Simulation summary

Formula	Symmetry	System	Theory	Remark	Result	measured
ScInAlGaO₆	R3, no. 146	1 + 1 superlattice	MACE-MPA-0 (machine-learned potential)	-	modulus of rigidity (Hill average) 81.98 GPa; VRH-averaged elastic modulus E 210.8 GPa; elastic constant C11 325.1 GPa; elastic constant C12 146.5 GPa; elastic constant C13 87.64 GPa; elastic constant C33 225.7 GPa	-
EuSrAg2As2	P-3m1	-	PET-OMat-S (machine-learned potential)	-	modulus of rigidity (Hill average) 28.44 GPa; VRH-averaged elastic modulus E 71.76 GPa; elastic constant C11 111.9 GPa; elastic constant C12 45.23 GPa; elastic constant C13 28.17 GPa; elastic constant C33 57.13 GPa	-
YAl₂SiGe	P3̄m1, no. 164	2 + 2 superlattice	PET-OMat-S (machine-learned potential)	-	modulus of rigidity (Hill average) 40.43 GPa; VRH-averaged elastic modulus E 102.0 GPa; elastic constant C11 119.5 GPa; elastic constant C12 43.28 GPa; elastic constant C13 50.50 GPa; elastic constant C33 114.9 GPa	-
Fe₂Co₂PdPtNi₂	Pmmm, no. 47	1 + 1 superlattice	PET-OMat-S (machine-learned potential)	-	modulus of rigidity (Hill average) 89.29 GPa; VRH-averaged elastic modulus E 230.0 GPa	-
ordered Ba₀.₅Sr₀.₅Cl₂	P4/mmm, no. 123	1 + 1 superlattice	PET-MAD-S 1.6 (machine-learned potential)	-	modulus of rigidity (Hill average) 13.52 GPa; VRH-averaged elastic modulus E 35.99 GPa; Poisson's ratio (Voigt–Reuss–Hill average) 0.331; polycrystalline longitudinal sound velocity 4.017 km/s; S-wave velocity of the polycrystalline material 2.021 km/s; Debye temperature from elastic constants 215.6 K	-
ordered Ta₀.₅Nb₀.₅Re	C2/m, no. 12	-	MACE-MPA-0 (machine-learned potential)	-	modulus of rigidity (Hill average) 123.5 GPa; VRH-averaged elastic modulus E 328.2 GPa; ω_max(Γ) of the simulation cell 204.6 cm^-1; Poisson's ratio (Voigt–Reuss–Hill average) 0.329; polycrystalline longitudinal sound velocity 5.419 km/s; S-wave velocity of the polycrystalline material 2.738 km/s	-
PdNiSiGe	P21	2 + 2 superlattice	MACE-MPA-0 (machine-learned potential)	-	modulus of rigidity (Hill average) 53.35 GPa; VRH-averaged elastic modulus E 141.5 GPa	-
In₄AlGaN₆	Pm, no. 6	1 + 1 superlattice	GFN1-xTB (tight binding)	-	modulus of rigidity (Hill average) 34.26 GPa; VRH-averaged elastic modulus E 90.28 GPa	-
MoWAl₂N₄	P3m1, no. 156	1 + 1 superlattice	SevenNet-l3i5 (machine-learned potential)	-	modulus of rigidity (Hill average) 57.01 GPa; VRH-averaged elastic modulus E 156.6 GPa; elastic constant C11 266.7 GPa; elastic constant C12 132.7 GPa; elastic constant C13 181.6 GPa; elastic constant C33 406.3 GPa	-
AlInB₄P₄As₂	P4̄m2, no. 115	1 + 1 superlattice	SevenNet-0 (machine-learned potential)	-	modulus of rigidity (Hill average) 34.87 GPa; VRH-averaged elastic modulus E 93.86 GPa	-
RbKCl2	P4/mmm	3 + 3 superlattice	DFT (PBE)	-	modulus of rigidity (Hill average) 7.99 GPa; VRH-averaged elastic modulus E 20.91 GPa; Poisson's ratio (Voigt–Reuss–Hill average) 0.309; polycrystalline longitudinal sound velocity 3.259 km/s; S-wave velocity of the polycrystalline material 1.714 km/s; Debye temperature from elastic constants 184.0 K	K0.5Rb0.5Cl (alloy, rock salt, Fm-3m): shear modulus 8.34 GPa (300 K, Hill average from single-crystal constants, resonance), Poisson's ratio 0.288 (300 K, Hill average from single-crystal constants, resonance), longitudinal speed of sound 3.393 km/s (300 K, Hill average from single-crystal constants, resonance), transverse speed of sound 1.851 km/s (300 K, Hill average from single-crystal constants, resonance), Debye temperature 191 K (300 K, from elastic constants, Hill average from single-crystal constants, resonance)
Fe₄Co₂AgAu	Pmmm, no. 47	1 + 1 superlattice	EAM (force field)	doubtful: it relaxed to a cell whose proportions differ from the given one's by over 8%	modulus of rigidity (Hill average) 41.05 GPa; VRH-averaged elastic modulus E 111.9 GPa	-
SrGaSi	Pmna	2 + 2 superlattice	PET-OMat-S (machine-learned potential)	-	modulus of rigidity (Hill average) 29.33 GPa; VRH-averaged elastic modulus E 72.99 GPa; Poisson's ratio (Voigt–Reuss–Hill average) 0.244; polycrystalline longitudinal sound velocity 4.515 km/s; S-wave velocity of the polycrystalline material 2.627 km/s; Debye temperature from elastic constants 300.2 K	-
HfCrCN	P3m1, no. 156	-	MACE-MPA-0 (machine-learned potential)	not the ground state	modulus of rigidity (Hill average) 78.44 GPa; VRH-averaged elastic modulus E 198.3 GPa; elastic constant C11 252.9 GPa; elastic constant C12 59.33 GPa; elastic constant C13 65.36 GPa; elastic constant C33 403.6 GPa	-
MoSiC2	P63mc	-	PET-OMat-S (machine-learned potential)	-	modulus of rigidity (Hill average) 74.17 GPa; VRH-averaged elastic modulus E 197.9 GPa; elastic constant C11 301.4 GPa; elastic constant C12 161.6 GPa; elastic constant C13 114.2 GPa; elastic constant C33 415.1 GPa	-
AlGaPSb	Pm, no. 6	1 + 1 superlattice	DFT (PBE)	-	modulus of rigidity (Hill average) 33.64 GPa; VRH-averaged elastic modulus E 84.59 GPa; Poisson's ratio (Voigt–Reuss–Hill average) 0.257; Vickers hardness (empirical model) 5.080 GPa; polycrystalline longitudinal sound velocity 5.014 km/s; S-wave velocity of the polycrystalline material 2.867 km/s	-
Ti4AlGaC2	P-3m1	2 + 2 superlattice	PET-OMAD-S (machine-learned potential)	-	modulus of rigidity (Hill average) 100.5 GPa; VRH-averaged elastic modulus E 240.6 GPa; Poisson's ratio (Voigt–Reuss–Hill average) 0.198; polycrystalline longitudinal sound velocity 7.445 km/s; S-wave velocity of the polycrystalline material 4.571 km/s; Debye temperature from elastic constants 631.1 K	-
MgCdHg₂Te₄	Pc, no. 7	2 + 2 superlattice	SevenNet-0+D3(BJ) (machine-learned potential)	-	modulus of rigidity (Hill average) 7.74 GPa; VRH-averaged elastic modulus E 21.77 GPa; Poisson's ratio (Voigt–Reuss–Hill average) 0.407; polycrystalline longitudinal sound velocity 2.796 km/s; S-wave velocity of the polycrystalline material 1.109 km/s; Debye temperature from elastic constants 114.8 K	-
Mg₂Zn₂SSe₂Te	P4̄2₁m, no. 113	2 + 2 superlattice	MACE-MPA-0 (machine-learned potential)	-	modulus of rigidity (Hill average) 20.55 GPa; VRH-averaged elastic modulus E 54.08 GPa	-
ScGaAl₂O₆	Cm, no. 8	1 + 1 superlattice	MACE-MPA-0 (machine-learned potential)	-	modulus of rigidity (Hill average) 75.57 GPa; VRH-averaged elastic modulus E 196.3 GPa; ω_max(Γ) of the simulation cell 724.8 cm^-1	-
CsRbAu2Te2	Pmm2	1 + 1 superlattice	PET-OMat-S (machine-learned potential)	doubtful: it relaxed to a cell whose proportions differ from the given one's by over 8%	modulus of rigidity (Hill average) 3.07 GPa; VRH-averaged elastic modulus E 8.34 GPa; ω_max(Γ) of the simulation cell 189.2 cm^-1	-
Al2Ga2P3N	Amm2	1 + 1 superlattice	PET-OMAD-S (machine-learned potential)	-	modulus of rigidity (Hill average) 50.70 GPa; VRH-averaged elastic modulus E 128.6 GPa; ω_max(Γ) of the simulation cell 597.2 cm^-1	-
wurtzite gallium arsenide	P6₃mc, no. 186	-	DFT (PBEsol)	-	modulus of rigidity (Hill average) 41.01 GPa; VRH-averaged elastic modulus E 103.1 GPa; elastic constant C11 131.2 GPa; elastic constant C12 47.18 GPa; elastic constant C13 31.95 GPa; elastic constant C33 152.3 GPa	GaAs (F-43m): shear modulus 46.6 GPa, Young's modulus 117 GPa
Zr₂Sn₂S₄SeTe₃	Cm, no. 8	1 + 1 superlattice	SevenNet-0 (machine-learned potential)	-	modulus of rigidity (Hill average) 9.18 GPa; VRH-averaged elastic modulus E 24.47 GPa; ω_max(Γ) of the simulation cell 284.8 cm^-1; Poisson's ratio (Voigt–Reuss–Hill average) 0.332; polycrystalline longitudinal sound velocity 2.718 km/s; S-wave velocity of the polycrystalline material 1.363 km/s	-
FePdNiPt	P4/mmm, no. 123	1 + 1 superlattice	MACE-MPA-0 (machine-learned potential)	-	modulus of rigidity (Hill average) 88.81 GPa; VRH-averaged elastic modulus E 231.9 GPa; elastic constant C11 287.6 GPa; elastic constant C12 154.7 GPa; elastic constant C13 161.7 GPa; elastic constant C33 261.9 GPa	-
WSiC₂	P6₃mc, no. 186	-	PET-OMat-S (machine-learned potential)	-	modulus of rigidity (Hill average) 88.10 GPa; VRH-averaged elastic modulus E 232.7 GPa; elastic constant C11 348.3 GPa; elastic constant C12 198.8 GPa; elastic constant C13 92.00 GPa; elastic constant C33 480.8 GPa	-
HfNbN₂	P6̄m2, no. 187	-	PET-OMat-S (machine-learned potential)	-	modulus of rigidity (Hill average) 149.6 GPa; VRH-averaged elastic modulus E 382.5 GPa; elastic constant C11 516.7 GPa; elastic constant C12 182.8 GPa; elastic constant C13 166.1 GPa; elastic constant C33 529.6 GPa	-
In2Al2SbAsP2	Pmm2	1 + 1 superlattice	DFT (PBEsol)	-	modulus of rigidity (Hill average) 32.11 GPa; VRH-averaged elastic modulus E 82.64 GPa	-
tetragonal WSi2	I4/mmm	-	SevenNet-0 (machine-learned potential)	-	modulus of rigidity (Hill average) 64.67 GPa; VRH-averaged elastic modulus E 176.5 GPa; elastic constant C11 265.4 GPa; elastic constant C12 163.1 GPa; elastic constant C13 180.2 GPa; elastic constant C33 440.4 GPa	shear modulus 204 GPa, Young's modulus 468 GPa, C11 442.8 GPa, C12 121.7 GPa, C13 81 GPa, C33 552.3 GPa
Co₂Pt₂CuNi	Pmn2₁, no. 31	2 + 2 superlattice	EAM (force field)	-	modulus of rigidity (Hill average) 54.32 GPa; VRH-averaged elastic modulus E 149.2 GPa	-
Ti2NbVCr2N6	P-3m1	2 + 2 superlattice	PET-OMat-S (machine-learned potential)	-	modulus of rigidity (Hill average) 126.3 GPa; VRH-averaged elastic modulus E 325.6 GPa; elastic constant C11 434.8 GPa; elastic constant C12 161.4 GPa; elastic constant C13 190.6 GPa; elastic constant C33 364.9 GPa	-
ordered Sn₀.₅Si₀.₅O₂	F4̄3m, no. 216	-	rigid-ion Morse (force field)	-	modulus of rigidity (Hill average) 23.36 GPa; VRH-averaged elastic modulus E 64.89 GPa; elastic constant C11 113.3 GPa; elastic constant C12 89.58 GPa; elastic constant C44 36.68 GPa; ω_max(Γ) of the simulation cell 1030 cm^-1	-